Calculated properties

| formula | symmetry | system | experimental value | method | remark | volume [Å3/atom] |
|---|---|---|---|---|---|---|
| ordered Ba0.5Sr0.5FCl | Imma | ε_[010] = -0.5%, uniaxial | - | PET-MAD-S 1.6 (machine-learned potential) | - | 21.7 |
| ordered BiOBr0.5I0.5 | P4mm | - | - | PBE+D3 | - | 23.3 |
| rocksalt barium sulfide | - | - | volume 32.58 Å³/atom (diffraction) | MACE-MPA-0+D3(BJ) (machine-learned potential) | - | 32.8 |
| magnesium germanium nitride (MgGeN2) | P21/c | biaxially strained by -1% in the (010) plane | - | PBEsol | - | 12.4 |
| Al1 Cd3 | P4/mmm | - | - | PET-OMAD-S (machine-learned potential) | - | 20.0 |
| W2MoS9 | Cmmm | - | - | PET-OMAD-S (machine-learned potential) | - | 27.0 |
| In2 N1 P1 | P3m1 | ε_[1-100] = +1.6%, uniaxial | - | MACE-MPA-0 (machine-learned potential) | - | 20.7 |
| ordered Hf0.5Zr0.5O2 | Cmmm | biaxially strained by -1.5% in the (001) plane | - | PBEsol | - | 12.3 |
| Mg1 Pb1 S2 | R3m | 6 GPa | - | rev-vdW-DF2 | - | 24.9 |
| titanium dioxide (TiO2) | P42/nmc | 8 GPa | TiO2 (P42/mnm) at ambient pressure: volume 10.41 Å³/atom (diffraction) | GFN1-xTB (tight binding) | doubtful: it relaxed to a cell whose proportions differ from the given one's by over 8% | 8.9 |
| Al3 Co1 Ni1 Pt1 | P4mm | - | - | PBE | - | 12.8 |
| TaNb3As2Bi2 | Cm | - | - | PBEsol | - | 19.7 |